Calculated properties

[SCAN] Cs2ZnGe3Te8 in P212121, no. 19: unit-cell parameter a = 8.213 Å, lattice constant b = 13.429 Å, cell length c = 18.928 Å [experimental value: a = 8.134, b = 13.114, c = 18.826 Å (293 K, diffraction, on the paper's own axes)]
[r2SCAN+D4] HgIn2Te4 in I-42m, no. 121: E_form = -0.39 eV/atom
[r2SCANh] CuNb3O8 in P21/c, no. 14, using the r²SCAN-relaxed structure: calculated electronic band gap = 1.47 eV [experimental value: band gap = 1.3 eV (300 K)]
[r2SCANh] sulvanite Cu3NbSe4 in P-43m, no. 215: unit-cell parameter a = 5.673 Å [experimental value: a = 5.655 Å (powder XRD)]
[B3LYP] half-Heusler MnIrSn: E_form = -0.41 eV/atom
[PBE] tetragonal Na3PS4 in P-421c: E_form = -0.89 eV/atom
[PBE] SrCrO4 in P21/c, no. 14: calculated direct band gap = 2.79 eV
[r2SCAN+D4] C15 ZrCo2 in Fd-3m: cell volume per atom = 13.9 Å^3/atom [experimental value: volume = 13.89 Å³/atom (diffraction)]